DFT results

## orthorhombic ScRhP [Pnma]
DFT (r2SCAN) results
elastic shear modulus: 94 GPa
Young's modulus: 240 GPa

## tetragonal Ti$_3$Ir$_8$Ga [P4/mmm]
DFT (r2SCAN) results
elastic shear modulus: 155.6 GPa
Young's modulus: 397 GPa

## monoclinic Mn$_4$O$_5$(OH)$_3$ [Pm]
r²SCAN+U results
elastic shear modulus: 76 GPa
Young's modulus: 184 GPa

## monoclinic Na$_3$Mg$_2$Hf$_2$O$_6$N [C2/m]
DFT (r2SCAN) results
elastic shear modulus: 87.3 GPa
Young's modulus: 212 GPa

## tetragonal NbCo$_2$ [I4/mmm]
r²SCAN+D3 results
elastic shear modulus: 86 GPa
Young's modulus: 226 GPa
experiment: NbCo2 (Fd-3m): Young's modulus 290 GPa (nanoindentation)

## orthorhombic Mo$_2$C [Pnnm]
DFT (r2SCAN) results
elastic shear modulus: 158 GPa
Young's modulus: 404 GPa
experiment: Mo2C (Pbcn): shear modulus 139 GPa (ultrasonic pulse-echo); Mo2C (β, hcp, P63/mmc): Young's modulus 533 GPa

## monoclinic Hf$_3$Ti$_2$Co$_2$Pd$_{13}$ [C2/m]
DFT (r2SCAN) results
elastic shear modulus: 79 GPa
Young's modulus: 207 GPa

## rhombohedral Mn$_3$Ir$_4$ [R3]
DFT (r2SCAN) results
elastic shear modulus: 127 GPa
Young's modulus: 318 GPa

## triclinic KNa$_2$Tl$_5$Co$_4$W$_4$O$_{20}$ [P1]
r²SCAN+U results
elastic shear modulus: 11 GPa
Young's modulus: 30 GPa

## orthorhombic NaLaAu$_2$As$_2$ [Pnnm]
DFT (r2SCAN) results
elastic shear modulus: 34 GPa
Young's modulus: 87 GPa

## tetragonal La$_3$Co$_4$Ge$_4$ [I4/mmm]
DFT (r2SCAN) results
elastic shear modulus: 40 GPa
Young's modulus: 100 GPa

## monoclinic Sr$_3$Ni$_8$B$_8$ [C2/m]
DFT (r2SCAN) results
elastic shear modulus: 49 GPa
Young's modulus: 129 GPa

## monoclinic AlBO$_3$ [C2/c]
DFT (r2SCAN) results
elastic shear modulus: 152 GPa
Young's modulus: 375 GPa

## orthorhombic YSbO$_3$ [Pnma]
DFT (r2SCAN) results
elastic shear modulus: 53 GPa
Young's modulus: 136 GPa

## FePdSb4 [P2/m]
r²SCAN+rVV10 results
elastic shear modulus: 50 GPa
Young's modulus: 127 GPa

## FeCoAl4 [F222]
DFT (r2SCAN) results
elastic shear modulus: 51 GPa
Young's modulus: 137 GPa

## rhombohedral Mn$_2$Pd$_3$S$_6$ [R$\bar{3}$m]
DFT (r2SCAN) results
elastic shear modulus: 19 GPa

## orthorhombic VH [Cccm]
DFT (r2SCAN) results
elastic shear modulus: 74.4 GPa
Young's modulus: 184 GPa

## trigonal Cr$_2$NbN$_2$ [P$\bar{3}$]
r²SCAN+rVV10 results
elastic shear modulus: 105 GPa
Young's modulus: 259 GPa

## tetragonal Ba$_5$Fe$_8$Co$_2$As$_{10}$ [I4/m]
DFT (r2SCAN) results
elastic shear modulus: 34 GPa
Young's modulus: 85 GPa

## tetragonal Mn$_8$Al$_9$Ge$_7$ [P4mm]
DFT (r2SCAN) results
elastic shear modulus: 70 GPa
Young's modulus: 175 GPa

## orthorhombic YFeIr [Imma]
DFT (r2SCAN) results
elastic shear modulus: 64 GPa
Young's modulus: 168 GPa

## hexagonal Al$_3$BC$_3$ [P6$_3$/mmc]
DFT (r2SCAN) results
elastic shear modulus: 62 GPa
Young's modulus: 166 GPa
experiment: Al3BC3 (phase not stated): shear modulus 64 GPa (ceramic), Young's modulus 163 GPa (ceramic)

## orthorhombic W$_2$Fe$_6$C [Pmmm]
DFT (r2SCAN) results
elastic shear modulus: 102 GPa
Young's modulus: 264 GPa